Calculated properties

Y<sub>6</sub>WS<sub>12</sub> (R-3, rhombohedral), -2.4% biaxial strain in the (0001) plane by HSE06 hybrid DFT -> lattice parameter along the a axis 11.37 Å, c-axis lattice parameter 11.54 Å, theoretical density 4.254 g/cm3, mean nearest-neighbour distance 2.524 Å, minimum distance from Y to its nearest neighbors 2.612 Å, maximum first-shell bond length around yttrium 3.016 Å
Zr<sub>3</sub>Se (Cmcm, orthorhombic), +1.5% uniaxial strain along [010] by r2SCAN meta-GGA -> lattice parameter along the a axis 3.686 Å, lattice parameter b 10.47 Å, c-axis lattice parameter 8.690 Å, theoretical density 6.982 g/cm3, mean nearest-neighbour distance 2.795 Å, minimum distance from Se to its nearest neighbors 2.760 Å
IrCo<sub>2</sub>RuSi<sub>4</sub> (Pmmm, orthorhombic), at 15 GPa by r2SCAN meta-GGA -> lattice parameter along the a axis 3.200 Å, lattice parameter b 3.733 Å, c-axis lattice parameter 7.475 Å, theoretical density 9.735 g/cm3, mean nearest-neighbour distance 2.446 Å, minimum distance from Si to its nearest neighbors 2.440 Å
TiNb<sub>2</sub>NiCu<sub>6</sub> (P4mm, tetragonal) by r2SCAN meta-GGA -> lattice parameter along the a axis 2.944 Å, c-axis lattice parameter 15.28 Å, theoretical density 8.447 g/cm3, mean nearest-neighbour distance 2.508 Å
Ag<sub>3</sub>Cu<sub>2</sub>NiIn<sub>2</sub> (R3m, rhombohedral), at 5 GPa by r2SCAN meta-GGA -> lattice parameter along the a axis 4.417 Å, c-axis lattice parameter 21.82 Å, theoretical density 9.988 g/cm3, mean nearest-neighbour distance 2.598 Å, minimum distance from Ag to its nearest neighbors 2.656 Å, maximum first-shell bond length around silver 3.200 Å
Ta<sub>5</sub>Al (C2/m, monoclinic), at 9 GPa by r2SCAN meta-GGA -> lattice parameter along the a axis 10.20 Å, lattice parameter b 3.431 Å, c-axis lattice parameter 6.087 Å, theoretical density 15.18 g/cm3, mean nearest-neighbour distance 2.795 Å, minimum distance from Al to its nearest neighbors 2.790 Å
TiWNi<sub>2</sub>Si<sub>2</sub> (P2<sub>1</sub>/m, monoclinic), at 7.5 GPa by r2SCAN meta-GGA -> lattice parameter along the a axis 6.019 Å, lattice parameter b 3.585 Å, c-axis lattice parameter 6.859 Å, theoretical density 9.094 g/cm3, mean nearest-neighbour distance 2.343 Å, minimum distance from W to its nearest neighbors 2.537 Å
AlCu<sub>7</sub> (P2/m, monoclinic) by r2SCAN meta-GGA -> lattice parameter along the a axis 4.364 Å, lattice parameter b 2.611 Å, c-axis lattice parameter 8.480 Å, theoretical density 8.277 g/cm3, mean nearest-neighbour distance 2.531 Å, conventional-cell β 101.5 degrees
CaSc<sub>2</sub>Pt<sub>3</sub> (P4/mmm, tetragonal), -3% uniaxial strain along [001] by r2SCAN meta-GGA -> lattice parameter along the a axis 3.353 Å, c-axis lattice parameter 9.987 Å, theoretical density 10.58 g/cm3, mean nearest-neighbour distance 2.829 Å, minimum distance from Pt to its nearest neighbors 2.756 Å, maximum first-shell bond length around platinum 3.353 Å
IrMoO5 (Amm2), at 2 GPa by r2SCAN meta-GGA -> lattice parameter along the a axis 3.753 Å, lattice parameter b 3.909 Å, c-axis lattice parameter 12.35 Å, theoretical density 6.752 g/cm3, mean nearest-neighbour distance 1.880 Å, minimum distance from O to its nearest neighbors 1.766 Å
La<sub>4</sub>O<sub>3</sub> (I4/mmm, tetragonal), +1% biaxial strain in the (001) plane by r2SCAN meta-GGA -> lattice parameter along the a axis 5.180 Å, c-axis lattice parameter 10.45 Å, theoretical density 7.151 g/cm3, mean nearest-neighbour distance 2.565 Å, minimum distance from La to its nearest neighbors 2.530 Å, maximum first-shell bond length around lanthanum 2.612 Å
Mo2WVSe5Te3 (Pm), at 4.5 GPa by r2SCAN+D3(BJ) -> lattice parameter along the a axis 5.784 Å, lattice parameter b 3.339 Å, c-axis lattice parameter 12.77 Å, theoretical density 8.111 g/cm3, mean nearest-neighbour distance 2.533 Å, minimum distance from V to its nearest neighbors 2.447 Å
HfPtS<sub>4</sub> (P1, triclinic), at 3 GPa by r2SCAN+D3(BJ) -> lattice parameter along the a axis 6.585 Å, lattice parameter b 6.843 Å, c-axis lattice parameter 10.82 Å, theoretical density 7.208 g/cm3, mean nearest-neighbour distance 2.414 Å, minimum distance from Hf to its nearest neighbors 2.445 Å
PuGa (I4/mmm, tetragonal), +1.5% uniaxial strain along [110] by DFT (PBEsol) -> lattice parameter along the a axis 6.238 Å, c-axis lattice parameter 8.382 Å, theoretical density 12.78 g/cm3, mean nearest-neighbour distance 2.842 Å, minimum distance from Ga to its nearest neighbors 2.637 Å, maximum first-shell bond length around gallium 2.637 Å
LaBi (P4/mmm, tetragonal), at 6 GPa by r2SCAN meta-GGA -> lattice parameter along the a axis 4.167 Å, c-axis lattice parameter 3.409 Å, theoretical density 9.760 g/cm3, mean nearest-neighbour distance 3.404 Å, minimum distance from Bi to its nearest neighbors 3.404 Å, maximum first-shell bond length around bismuth 3.409 Å
LiNb<sub>3</sub>O<sub>8</sub> (P2<sub>1</sub>/c, monoclinic) by r2SCAN meta-GGA -> lattice parameter along the a axis 7.494 Å, lattice parameter b 5.025 Å, c-axis lattice parameter 15.33 Å, theoretical density 4.987 g/cm3, mean nearest-neighbour distance 1.892 Å, conventional-cell β 107.3 degrees [measured: a = 7.459, b = 5.034, c = 15.27 Å (crystal structure determination, on the paper's own axes)]
LaTlSeTe (R3m, rhombohedral) by HSE06 hybrid DFT -> lattice parameter along the a axis 4.534 Å, c-axis lattice parameter 23.81 Å, theoretical density 6.461 g/cm3, mean nearest-neighbour distance 3.168 Å
HfZrTa<sub>2</sub>NbC<sub>5</sub> (Imm2, orthorhombic) by r2SCAN meta-GGA -> lattice parameter along the a axis 3.215 Å, lattice parameter b 4.543 Å, c-axis lattice parameter 16.09 Å, theoretical density 11.09 g/cm3, mean nearest-neighbour distance 2.249 Å, minimum distance from Ta to its nearest neighbors 2.234 Å
BSe (R-3m, rhombohedral), at 3 GPa by HSE06+D3 -> lattice parameter along the a axis 3.209 Å, c-axis lattice parameter 20.29 Å, theoretical density 4.944 g/cm3, mean nearest-neighbour distance 1.870 Å, minimum distance from Se to its nearest neighbors 2.063 Å, maximum first-shell bond length around selenium 2.063 Å
InGa<sub>3</sub>BP<sub>5</sub> (R3m, rhombohedral) by HSE06 hybrid DFT -> lattice parameter along the a axis 3.794 Å, c-axis lattice parameter 47.04 Å, theoretical density 4.159 g/cm3, mean nearest-neighbour distance 2.265 Å, minimum distance from P to its nearest neighbors 1.954 Å, maximum first-shell bond length around phosphorus 2.527 Å
Zr<sub>4</sub>NiGa (P4/mcc, tetragonal), at 12 GPa by r2SCAN meta-GGA -> lattice parameter along the a axis 6.454 Å, c-axis lattice parameter 5.120 Å, theoretical density 7.683 g/cm3, mean nearest-neighbour distance 2.651 Å, minimum distance from Ni to its nearest neighbors 2.560 Å, maximum first-shell bond length around nickel 2.696 Å
Ta<sub>3</sub>Nb<sub>7</sub> (C2/m, monoclinic) by r2SCAN meta-GGA -> lattice parameter along the a axis 13.63 Å, lattice parameter b 4.667 Å, c-axis lattice parameter 5.725 Å, theoretical density 11.00 g/cm3, mean nearest-neighbour distance 2.847 Å, conventional-cell β 98.26 degrees
Au2In2Sb (P3m1), at 3 GPa by r2SCAN meta-GGA -> lattice parameter along the a axis 4.399 Å, c-axis lattice parameter 7.019 Å, theoretical density 10.52 g/cm3, mean nearest-neighbour distance 2.802 Å, minimum distance from Au to its nearest neighbors 2.717 Å, maximum first-shell bond length around gold 2.896 Å
V2MoO8 (C2/m), at 8 GPa by r2SCAN meta-GGA -> lattice parameter along the a axis 18.93 Å, lattice parameter b 3.670 Å, c-axis lattice parameter 3.786 Å, theoretical density 4.113 g/cm3, mean nearest-neighbour distance 1.746 Å, minimum distance from Mo to its nearest neighbors 1.835 Å
famatinite Cu<sub>3</sub>SbS<sub>4</sub> (I-42m, tetragonal), +1% uniaxial strain along [001] by r2SCAN meta-GGA -> lattice parameter along the a axis 5.349 Å, c-axis lattice parameter 10.85 Å, theoretical density 4.713 g/cm3, mean nearest-neighbour distance 2.309 Å, minimum distance from Sb to its nearest neighbors 2.440 Å, maximum first-shell bond length around antimony 2.440 Å [measured: unstrained Cu3SbS4 (famatinite, I-42m): density = 4.687 g/cm³ (299 K, X-ray density); unstrained Cu3SbS4 (famatinite, tetragonal, I-42m): a = 5.384, c = 10.77 Å]
Ag3TlTiS4 (P-43m) by HSE06 hybrid DFT -> lattice parameter along the a axis 6.195 Å, theoretical density 4.917 g/cm3, mean nearest-neighbour distance 2.470 Å
Cs<sub>2</sub>SnPbSe<sub>6</sub> (P1, triclinic), -2% biaxial strain in the (001) plane by r2SCAN meta-GGA -> lattice parameter along the a axis 7.135 Å, lattice parameter b 7.396 Å, c-axis lattice parameter 8.285 Å, theoretical density 4.884 g/cm3, mean nearest-neighbour distance 2.773 Å, minimum distance from Se to its nearest neighbors 2.383 Å
Cu2HgSnSTe3 (Cm) by r2SCAN meta-GGA -> lattice parameter along the a axis 8.601 Å, lattice parameter b 8.632 Å, c-axis lattice parameter 7.347 Å, theoretical density 6.418 g/cm3, mean nearest-neighbour distance 2.477 Å, conventional-cell β 125.2 degrees
TiPdAu6 (C2/m) by r2SCAN meta-GGA -> lattice parameter along the a axis 8.990 Å, lattice parameter b 4.092 Å, c-axis lattice parameter 8.312 Å, theoretical density 16.40 g/cm3, mean nearest-neighbour distance 2.837 Å, conventional-cell β 117.8 degrees
YRh<sub>2</sub>P<sub>2</sub> (P4/nmm, tetragonal) by r2SCAN meta-GGA -> lattice parameter along the a axis 4.100 Å, c-axis lattice parameter 9.455 Å, theoretical density 7.453 g/cm3, mean nearest-neighbour distance 2.494 Å, minimum distance from P to its nearest neighbors 2.315 Å, maximum first-shell bond length around phosphorus 2.438 Å
MnFePtNi<sub>9</sub> (P4mm, tetragonal), -2.4% biaxial strain in the (001) plane by DFT (PBEsol) -> lattice parameter along the a axis 3.452 Å, c-axis lattice parameter 10.88 Å, theoretical density 10.68 g/cm3, mean nearest-neighbour distance 2.441 Å, minimum distance from Ni to its nearest neighbors 2.441 Å, maximum first-shell bond length around nickel 2.568 Å
Ru<sub>2</sub>Co<sub>11</sub>NiZn<sub>2</sub> (I4/mmm, tetragonal) by DFT (PBEsol) -> lattice parameter along the a axis 5.004 Å, c-axis lattice parameter 14.01 Å, theoretical density 9.847 g/cm3, mean nearest-neighbour distance 2.481 Å, minimum distance from Zn to its nearest neighbors 2.499 Å, maximum first-shell bond length around zinc 2.502 Å